Computed values

wurtz-stannite Cu2HgSiSe4 by r2SCAN => formation energy from the elements -0.35 eV atom⁻¹
BaMg2Sb2 (P-3m1) by r²SCAN+rVV10 => ρ_calc 4.44 g/cm3, decomposition energy (negative if stable) -112 meV/atom, cohesive energy 3.25 eV atom⁻¹; vs measured: density = 4.47 g/cm³ (Al2CaSi2 type, X-ray density)
monoclinic YCBr (No. 12), wavelength: 633, thickness: 10 by PBEsol, from the optical spectrum => Drude plasma frequency 3.71 eV
KMnSb (Cmcm) by r²SCAN+rVV10 => decomposition energy (negative if stable) 46 meV/atom
triclinic Sn2(BF4)BrF2 (No. 1) by r²SCAN+rVV10 => V/N 18.0 Å^3/atom
monoclinic Ca2PbMoO6 (No. 4) by r2SCAN => V/N 13.5 Å^3/atom
tetragonal BaSm2PdO5 (No. 127) by r2SCAN => V/N 14.6 Å^3/atom; vs measured: volume = 14.52 Å³/atom (diffraction)
monoclinic Ca2ZnWN4 (No. 11) by r2SCAN => ρ_calc 5.93 g/cm3, cohesive energy 5.11 eV atom⁻¹